Calculated properties

compound, symmetry, case, functional, remark, result, measured
cubic NaI, Fm3̄m, under 0.5 GPa pressure, r2SCAN, -, volume 32.6 Å³/atom, NaI (Fm-3m) at ambient pressure: volume 33.90 Å³/atom (diffraction)
tetragonal LaSmSb₂Te₂, P4mm, -, PBEsol, -, electronic density of states near the Fermi level (within about 0.2 eV) 1.481 states/eV per atom; spin polarization around the Fermi energy 84.74 %; highest spin moment of any atom 5.319 μB, -
tetragonal Ti₃BC₂, I4/mmm, under 16 GPa pressure, PW91, -, electronic density of states near the Fermi level (within about 0.2 eV) 0.267 states/eV per atom, -
RbCdSb, P4/nmm, +2.4% biaxial strain in the (001) plane, PBE0, -, computed E_gap 0.00 eV, -
ZrTiSn2S8, -, "sheet, +3% biaxial strain in its plane", HSEsol, -, computed E_gap 1.67 eV, -
orthorhombic TaTiSi₄, F222, +4.5% strain applied along the [100] axis, PBEsol, -, volume 14.5 Å³/atom, -
orthorhombic TaBiSr₂O₆, Pmm2, under 6 GPa pressure, vdW-DF2, -, computed E_gap 1.71 eV, -
trigonal ordered Mg₀.₅Zn₀.₅O, P3m1, "38% unlike-species pairs, P3m1 ordering", PBE, -, ΔHf -2.05 eV atom⁻¹, -
tetragonal ordered Hf₀.₅Ti₀.₅O₂, P4̄m2, -, BLYP, -, "computed direct gap Eg,dir 2.457 eV", -
rhombohedral PdFeSi₄, R3̄m, -2.25% isotropic strain within the (0001) plane, PET-OMAD-S (machine-learned potential), -, volume 13.8 Å³/atom, -
monoclinic GeSi₂O₆, C2, -0.8% strain applied along the [001] axis, LDA, doubtful, harmonic average of the effective mass of holes over crystal directions 3.110 m₀, -
monoclinic SnZrSe₂Te₂, P2/m, -, PBE+D3(BJ), -, electronic density of states near the Fermi level (within about 0.2 eV) 0.373 states/eV per atom, -
rock-salt ScS, Fm-3m, -, PET-OMAD-S (machine-learned potential), -, modulus of rigidity (Hill average) 58.34 GPa; Young's modulus (Voigt–Reuss–Hill average) 147.7 GPa; C11 267.6 GPa; C12 23.76 GPa; C44 33.85 GPa; Poisson's ratio (Hill) 0.266, -
rhombohedral HfSiC₂, R3m, -, PBE0, -, computed E_gap 2.73 eV, -
monoclinic GaInO₃, C2/m, -, PBEsol, -, conduction-band effective mass 0.18 m₀, -
cubic Ag₂SiF₆, Fm3̄m, -, PBEsol+D3, -, min. optical phonon freq. at Γ (imag. as negative) -62.36 1/cm, -
In₂S₃, -, two-dimensional (2D) nanosheet, PBEsol, -, nearest-neighbor distance averaged over all atoms 2.472 Å; z_max − z_min of the atomic positions 4.810 Å; unit-cell parameter a 3.773 Å; first-shell ⟨d⟩ at the In site 2.540 Å, -
CdZnSe2, Pmc21, on the lattice of CdZnS2, PBE, -, nearest-neighbor distance averaged over all atoms 2.418 Å; average distance from the Se site to its 4 nearest neighbors 2.466 Å, -
monoclinic RbSO₂F, P2₁/m, +2% isotropic strain within the (001) plane, PBEsol, -, unit-cell parameter a 4.820 Å; unit-cell parameter b 6.047 Å; c lattice constant 7.067 Å; mass per unit volume 2.844 g/cm³; nearest-neighbor distance averaged over all atoms 1.829 Å; shortest S nearest-neighbour distance 1.478 Å, "RbSO2F (P21/m): a = 7.175, b = 5.859, c = 4.842 Å (on the paper's own axes)"
PtNi7Si8, Cm, at 5 GPa, MACE-MPA-0 (machine-learned potential), -, volume 12.2 Å³/atom, -
rhombohedral InBiS₃, R3c, -, PET-OMAD-S (machine-learned potential), -, min. optical phonon freq. at Γ (imag. as negative) 49.85 1/cm, -
trigonal Lu₂Ge₂O₅, P3̄m1, under 4.5 GPa pressure, PBE, doubtful, harmonic average of the effective mass of holes over crystal directions 1.534 m₀, -
tetragonal TiSrO₃, P4mm, -, PBEsol, -, "computed direct gap Eg,dir 2.280 eV", "TiSrO3 (cubic perovskite, Pm-3m): smallest direct gap 3.77 eV (single crystal, 300 K, spectroscopic ellipsometry)"
BiCl₃, -, "two-dimensional (2D) nanosheet, at the lattice parameters of YCl₃", HSE06, -, computed E_gap 4.43 eV, -